First-principles data

| crystal | space group | case | theory | remark | result | lab value |
|---|---|---|---|---|---|---|
| K6B2As3P | P1 | - | hybrid DFT (HSE06) | - | theoretical bandgap 2.14 eV | - |
| AlPt5Sn | P4/mmm, #123 | - | MS-PBEl | - | V/N 16.4 Å³/atom | - |
| ZrWGeSi3 | P4mm | - | PET-OMAD-S (machine-learned potential) | - | V/N 15.1 Å³/atom | - |
| In2SiZr | I4/mmm, #139 | - | hybrid DFT (HSE06) | - | Debye temperature (elastic) 305.7 K | - |
| Ba2Ni2Pt | P-3m1, #164 | - | DFT-PBEsol | - | near-Fermi-level density of states (DOS, window half-width ≈ 0.4 eV) 0.881 states/eV per atom; Hill shear modulus 11.24 GPa; VRH Young's modulus 30.35 GPa; elastic stiffness c11 112.0 GPa; elastic stiffness c12 51.38 GPa; elastic stiffness c13 5.93 GPa | - |
| HfOSn | P3m1, #156 | - | rVV10 | - | formation enthalpy -1.59 eV atom⁻¹ | - |
| Mn5Si | Cmmm | - | DFT (LDA) | - | near-Fermi-level density of states (DOS, window half-width ≈ 0.2 eV) 1.273 states/eV per atom; spin polarisation of the electronic states near the Fermi level 43.48 %; highest spin magnetic moment among all atomic sites 2.123 μ_B | - |
| AsLaPd2Sb | Cmcm, #63 | - | PET-OMat-S (machine-learned potential) | - | V/N 21.8 Å³/atom | - |
| BiNbO4 | I41/amd | - | DFT-PBEsol | - | theoretical direct band gap 3.208 eV | BiNbO4 (P-1): band gap 3.36 eV (powder, diffuse reflectance) |
| AlIr4Ti5 | P4/mmm, #123 | - | hybrid DFT (HSE06) | - | V/N 14.9 Å³/atom | - |
| Al2HfMn3 | P4/mmm, #123 | - | DFT (r2SCAN) | - | lowest zone-center optical phonon frequency (negative if imaginary) 116.6 1/cm | - |
| Br6CdCsGa | P312, #149 | - | hybrid DFT (HSE06) | - | theoretical bandgap 3.71 eV | - |
| CuRhScZr | F-43m, #216 | - | hybrid DFT (HSE06) | - | theoretical bandgap 0.00 eV | - |
| KLu2FeO6 | R-3 | - | r2SCAN+rVV10 | - | highest spin magnetic moment among all atomic sites 2.517 μ_B | - |
| CuGa3Sr | I4mm, #107 | - | hybrid DFT (HSE06) | without LO-TO splitting | maximum zone-center phonon frequency (no LO-TO splitting) 189 1/cm | - |
| BaPtSr | I4mm, #107 | - | DFT-PBEsol | - | lowest zone-center optical phonon frequency (negative if imaginary) 47.25 1/cm; ρ_ab (phonon-limited, 300 K) 59.85 uOhm cm; c-axis electron-phonon resistivity at 300 K 50.78 uOhm cm; e-ph coupling constant 0.378; mean free path l_e of conduction electrons at 300 K 7.142 nm | - |
| Ca4SSe7Sn2 | Pm, #6 | - | DFT (r2SCAN) | - | maximum phonon frequency at Γ (simulation cell) 288.7 1/cm; energy of mixing ΔE_mix (reference states: Ca2SnS4 and Ca2SnSe4, both in space group Pbam) -5.001 meV per atom | - |
| MoPt | P4/mmm | - | hybrid DFT (HSE06) | - | V/N 14.9 Å³/atom | - |
| GeF3 | Fm-3m | - | rSCAN | - | theoretical bandgap 4.24 eV | - |
| titanium diselenide (TiSe2) | Pbcn, #60 | ε_biax = -2.4% in the (001) plane | DFT (r2SCAN) | - | E_strain 10.22 meV per atom; average in-plane normal stress (+ tensile, − compressive) -3.231 GPa | - |
| F6HgNa3 | R3, #146 | at 8 gigapascals | DFT (r2SCAN) | - | lattice constant a 5.635 Å; c 13.51 Å; D_calc 5.144 g/cm3; average nearest-neighbour interatomic distance 2.134 Å; shortest F–neighbor distance in the first coordination shell 2.129 Å; maximum distance from F to its first-shell neighbors 2.275 Å | - |
| BPSi2 | I-42d, #122 | - | r2SCAN+rVV10 | doubtful: it includes the strain energy of another functional's geometry | formation enthalpy -0.21 eV atom⁻¹ | - |
| ordered InP0.75As0.25 | P3m1, #156 | - | vdW-DF3-opt2 | - | V/N 26.6 Å³/atom | - |
| BaSrC2O6 | Pm | - | DFT (LDA) | - | direction-averaged hole mass m_h (harmonic mean) 2.086 m₀; energy of mixing ΔE_mix (reference states: BaCO3 and SrCO3, both in space group P21/m) 10.06 meV per atom | - |